compound	space group	system	functional	remark	result	experiment
W3CrO12	#8	+3% biaxial strain in the (001) plane, other dimensions held	r2SCAN	-	average nearest-neighbour interatomic distance 1.754 Å; minimum distance from W to its nearest neighbors 1.748 Å; longest W bond length in the first coordination shell 2.291 Å	-
MnC18N5H16O4	#2	+1.5% uniaxial strain along [001]	r2SCAN+rVV10	-	volume per atom 9.4 Å³ per atom	unstrained MnC18N5H16O4 (P-1): volume = 9.96 Å³/atom (296 K, diffraction)
VO2	Fmm2	-	LDA+U	-	DOS within ~0.2 eV of EF 0.092 states/eV per atom; electron spin polarization in an energy window around EF 99.97 %; maximum atom-resolved spin moment 0.913 μB	-
Co4Pt5Ni	#10	-	EAM (force field)	-	compression modulus 231 GPa	-
barium iron tantalate (Ba2FeTaO6)	#123	-0.8% biaxial strain in the (001) plane	r2SCAN	not the ground state	volume per atom 13.4 Å³ per atom	-
Ir8Ni	I4/mmm	-	r2SCAN	-	a 8.106 Å; unit cell dimension c 3.825 Å; density 21.10 g/cm³; average nearest-neighbour interatomic distance 2.698 Å; minimum distance from Ni to its nearest neighbors 2.698 Å; longest Ni bond length in the first coordination shell 2.706 Å	-
cadmium indium sulfide (CdIn2S4)	#166	-	HLE16	-	theoretical energy band gap 1.49 eV	CdIn2S4 (spinel, Fd-3m): band gap = 2.3 eV
Ca2Pd3Ga	#166	-	r2SCAN	-	enthalpy of formation -0.81 eV/atom	-